DFT results

the RPA on formation and cohesion (on PBEsol's orbitals) run on Sr2TlN (space group P63/mmc) finished: atomisation energy per atom within the random phase approximation (RPA) = 2.97 eV per atom, formation energy in the random phase approximation = -0.49 eV per atom
the RPA on formation and cohesion (on PBEsol's orbitals) run on L21 SnPd2Y finished: atomisation energy per atom within the random phase approximation (RPA) = 4.50 eV per atom
the RPA on formation and cohesion (on PBEsol's orbitals) run on monoclinic Cu2SiS3 (space group Cc) finished: atomisation energy per atom within the random phase approximation (RPA) = 3.70 eV per atom, formation energy in the random phase approximation = -0.56 eV per atom
the RPA on formation and cohesion (on PBEsol's orbitals) run on wurtzite-derived Mg2SbN3 (space group Cmc21) finished: atomisation energy per atom within the random phase approximation (RPA) = 3.78 eV per atom, formation energy in the random phase approximation = -0.46 eV per atom
the RPA on formation and cohesion (on PBEsol's orbitals) run on C15b Be5Au finished: atomisation energy per atom within the random phase approximation (RPA) = 3.29 eV per atom, formation energy in the random phase approximation = -0.09 eV per atom
the RPA on formation and cohesion (on PBEsol's orbitals) run on In3Pd2 (space group P-3m1) finished: atomisation energy per atom within the random phase approximation (RPA) = 3.37 eV per atom
the RPA on formation and cohesion (on PBEsol's orbitals) run on Al12Tc (space group Im-3) finished: atomisation energy per atom within the random phase approximation (RPA) = 3.67 eV per atom, formation energy in the random phase approximation = -0.18 eV per atom
the RPA on formation and cohesion (on PBEsol's orbitals) run on LiKGeF6 (space group P312) finished: atomisation energy per atom within the random phase approximation (RPA) = 3.93 eV per atom, formation energy in the random phase approximation = -2.87 eV per atom
the RPA on formation and cohesion (on PBEsol's orbitals) run on TiZrB4 (space group Immm) finished: atomisation energy per atom within the random phase approximation (RPA) = 6.41 eV per atom
the RPA on formation and cohesion (on PBEsol's orbitals) run on loellingite iron diarsenide finished: atomisation energy per atom within the random phase approximation (RPA) = 3.53 eV per atom
the RPA on formation and cohesion (on PBEsol's orbitals) run on lithium zinc nitride (LiZnN) (space group F-43m) finished: atomisation energy per atom within the random phase approximation (RPA) = 2.81 eV per atom, formation energy in the random phase approximation = -0.36 eV per atom [observed: formation enthalpy -137 kJ/mol, or -0.475 eV/atom (powder, high-temperature oxide melt drop solution calorimetry)]
the RPA on formation and cohesion (on PBEsol's orbitals) run on SnSr (space group Cmcm) finished: atomisation energy per atom within the random phase approximation (RPA) = 3.04 eV per atom
the RPA on formation and cohesion (on PBEsol's orbitals) run on antifluorite Rh2As finished: atomisation energy per atom within the random phase approximation (RPA) = 5.00 eV per atom
the RPA on formation and cohesion (on PBEsol's orbitals) run on SnRhY (space group P-62m) finished: atomisation energy per atom within the random phase approximation (RPA) = 5.15 eV per atom
the RPA on formation and cohesion (on PBEsol's orbitals) run on LiCo2Ge (space group Fm-3m) finished: atomisation energy per atom within the random phase approximation (RPA) = 3.63 eV per atom
the RPA on formation and cohesion (on PBEsol's orbitals) run on GaAuLi2 (space group F-43m) finished: atomisation energy per atom within the random phase approximation (RPA) = 2.69 eV per atom, formation energy in the random phase approximation = -0.49 eV per atom
the RPA on formation and cohesion (on PBEsol's orbitals) run on Zr2TcAl3 (space group P63/mmc) finished: atomisation energy per atom within the random phase approximation (RPA) = 5.30 eV per atom
the RPA on formation and cohesion (on PBEsol's orbitals) run on α-zirconium monosilicide (space group Pnma) finished: atomisation energy per atom within the random phase approximation (RPA) = 6.11 eV per atom
the RPA on formation and cohesion (on PBEsol's orbitals) run on SnCuPd2 (space group Pmmn) finished: atomisation energy per atom within the random phase approximation (RPA) = 3.82 eV per atom
the RPA on formation and cohesion (on PBEsol's orbitals) run on Ag3Sb (space group Pmmn) finished: atomisation energy per atom within the random phase approximation (RPA) = 2.67 eV per atom, formation energy in the random phase approximation = 0.03 eV per atom [observed: formation enthalpy -0.5199 kJ/mol (powder)]
the RPA on formation and cohesion (on PBEsol's orbitals) run on ZrScLiO4 (space group P2/c) finished: atomisation energy per atom within the random phase approximation (RPA) = 6.33 eV per atom
the RPA on formation and cohesion (on PBEsol's orbitals) run on orthorhombic molybdenum digermanide finished: atomisation energy per atom within the random phase approximation (RPA) = 4.79 eV per atom, formation energy in the random phase approximation = -0.21 eV per atom
the RPA on formation and cohesion (on PBEsol's orbitals) run on SnGaPd2 (space group P63/mmc) finished: atomisation energy per atom within the random phase approximation (RPA) = 3.80 eV per atom
the RPA on formation and cohesion (on PBEsol's orbitals) run on Sn2CsBr5 (space group I4/mcm) finished: atomisation energy per atom within the random phase approximation (RPA) = 2.69 eV per atom
the RPA on formation and cohesion (on PBEsol's orbitals) run on YPdAs (space group P63mc) finished: atomisation energy per atom within the random phase approximation (RPA) = 4.74 eV per atom
the RPA on formation and cohesion (on PBEsol's orbitals) run on SnTeS4 (space group P-3m1) finished: atomisation energy per atom within the random phase approximation (RPA) = 2.85 eV per atom
the RPA on formation and cohesion (on PBEsol's orbitals) run on BeGeN2 (space group Pmc21) finished: atomisation energy per atom within the random phase approximation (RPA) = 4.85 eV per atom, formation energy in the random phase approximation = -0.73 eV per atom
the RPA on formation and cohesion (on PBEsol's orbitals) run on Rh3TlB (space group Pm-3m) finished: atomisation energy per atom within the random phase approximation (RPA) = 4.96 eV per atom, formation energy in the random phase approximation = -0.18 eV per atom
the RPA on formation and cohesion (on PBEsol's orbitals) run on D023 zirconium trialuminide (space group I4/mmm) finished: atomisation energy per atom within the random phase approximation (RPA) = 4.42 eV per atom
the RPA on formation and cohesion (on PBEsol's orbitals) run on Al3AgSc2 (space group P-6m2) finished: atomisation energy per atom within the random phase approximation (RPA) = 3.69 eV per atom, formation energy in the random phase approximation = -0.43 eV per atom
the RPA on formation and cohesion (on PBEsol's orbitals) run on ZrSeS (space group P21/m) finished: atomisation energy per atom within the random phase approximation (RPA) = 5.25 eV per atom
the RPA on formation and cohesion (on PBEsol's orbitals) run on Pd2As (space group Fm-3m) finished: atomisation energy per atom within the random phase approximation (RPA) = 3.60 eV per atom